* Ru1 Zn1 (#221): SevenNet-l3i5 (machine-learned potential) mean atomic volume 14.1 Å3/atom
* Mo1 S1 Se3 Sn1 (#6): rev-vdW-DF2 mean atomic volume 24.0 Å3/atom
* Ag2 F8 Mg1 (#97): TM mean atomic volume 12.6 Å3/atom
* Rh1 Ti4 Zn1 (#129), uniaxially strained by -1.5% along [110]: PET-OMAD-S (machine-learned potential) mean atomic volume 15.2 Å3/atom
* W18O49 (P2/m), -0.75% biaxial strain in the (001) plane: HSE06 hybrid DFT mean atomic volume 12.9 Å3/atom [experimental value: unstrained W18O49 (P2/m): volume = 13.13 Å³/atom (diffraction)]
* TiReCo4 (F-43m): DFT (PBEsol) mean atomic volume 11.5 Å3/atom
* RaCr2Bi2 (I4/mmm), +2% biaxial strain in the (110) plane: r2SCAN meta-GGA mean atomic volume 30.9 Å3/atom
* Cd2NiC10N4O8H14Cl4 (P-1): r²SCAN+rVV10 mean atomic volume 11.7 Å3/atom